First-principles data

Task: estimate the rev-vdW-DF2 result for I (Cmcm).
Answer: atomic volume 41.2 A^3/atom
Experimentally, I (Cmce) has a volume of 42.63 Å³/atom (diffraction).

Q: What does DFT (PBE) give for Pb6Ge4Te5S5 (Cm)?
A: The atomic volume is 28.3 A^3/atom.

Q: What does DFT (PBE) give for AuMn (P4/mmm)?
A: The atomic volume is 16.4 A^3/atom.

Q: What does r2SCAN meta-GGA give for ThMn12-type Fe12Zr (I4/mmm)?
A: The atomic volume is 12.8 A^3/atom.

Task: estimate the r2SCAN meta-GGA result for LiBH4 (Pmn21).
Answer: atomic volume 8.5 A^3/atom

Q: What does r2SCAN+U+rVV10 give for RuMnNaBr6 (P312)?
A: The atomic volume is 27.0 A^3/atom.

Task: estimate the DFT (PBE) result for Rh2Mn2N (I4/mmm).
Answer: atomic volume 11.9 A^3/atom

Q: What does r2SCAN+rVV10 give for FrAcSeBr2 (Pnma)?
A: The atomic volume is 37.6 A^3/atom.

Task: estimate the r2SCAN+U result for MnBa4O5 (P-1).
Answer: atomic volume 19.2 A^3/atom

Task: estimate the r2SCAN meta-GGA result for SnK2As2S6 (P-3).
Answer: atomic volume 25.9 A^3/atom
As measured, it has a volume of 25.59 Å³/atom (293 K, diffraction).

Task: estimate the DFT (PBE) result for TaHf2B6 (P6/mmm).
Answer: atomic volume 9.7 A^3/atom

Task: estimate the DFT (PBE) result for rock-salt HfN (Fm-3m).
Answer: atomic volume 11.8 A^3/atom
In the lab, it shows a volume of 11.53 Å³/atom (diffraction).

Q: What does r2SCAN meta-GGA give for In4Rh2Gd3 (P-62m)?
A: The atomic volume is 23.0 A^3/atom.

Task: estimate the r2SCAN meta-GGA result for MoBa3O6 (I4/m).
Answer: atomic volume 16.8 A^3/atom

Q: What does HSEsol give for GaCu3Rb2Te4 (C222)?
A: The atomic volume is 27.3 A^3/atom.

Task: estimate the r2SCAN meta-GGA result for Cs4BSe2I3 (C2/m) (NSP calculation).
Answer: atomic volume 44.2 A^3/atom

Task: estimate the r2SCAN+U result for Co2O(PO4) (P1).
Answer: atomic volume 11.2 A^3/atom

Q: What does r2SCAN meta-GGA give for TlDyTe4 (P4/nbm)?
A: The atomic volume is 33.7 A^3/atom.

Task: estimate the r2SCAN meta-GGA result for Hf2N2S (P-3m1).
Answer: atomic volume 14.2 A^3/atom

Q: What does HSE06 hybrid DFT give for Lu2CaO2F4 (I4/mmm)?
A: The atomic volume is 13.0 A^3/atom.

Q: What does r2SCAN+rVV10 give for MoBr2F (Pmmn)?
A: The atomic volume is 24.2 A^3/atom.

Task: estimate the DFT (PBEsol) result for Cu3NaS2 (P-42m).
Answer: atomic volume 20.4 A^3/atom

Q: What does r2SCAN meta-GGA give for ReO2 (P21/c) (NSP calculation)?
A: The atomic volume is 10.5 A^3/atom.
In the lab, ReO2 (Pbcn) shows a volume of 10.41 Å³/atom (diffraction).

Task: estimate the r2SCAN+rVV10 result for Ag8Ge (I4/mmm).
Answer: atomic volume 17.0 A^3/atom

Task: estimate the r2SCAN+D3 result for SbTeI (C2/m).
Answer: atomic volume 35.8 A^3/atom
Experiment gives it a volume of 34.63 Å³/atom (diffraction).

Q: What does r2SCAN+rVV10 give for EuO2H2Cl (P21/m)?
A: The atomic volume is 11.9 A^3/atom.

Q: What does r2SCAN meta-GGA give for ZnAu2Ce2Ge (Pmc21)?
A: The atomic volume is 22.5 A^3/atom.

Task: estimate the r2SCAN meta-GGA result for ThB2C2 (P4/mbm).
Answer: atomic volume 11.1 A^3/atom

Q: What does r2SCAN meta-GGA give for ThGdGe4 (P6/mmm)?
A: The atomic volume is 22.3 A^3/atom.

Task: estimate the r2SCAN+D4 result for PSI3 (P21/m).
Answer: atomic volume 37.9 A^3/atom

Task: estimate the DFT (PBE) result for BeCs2SiS4 (Fddd).
Answer: atomic volume 30.1 A^3/atom

Task: estimate the r2SCAN meta-GGA result for Ti3Te (Pm-3n) (NSP calculation).
Answer: atomic volume 17.4 A^3/atom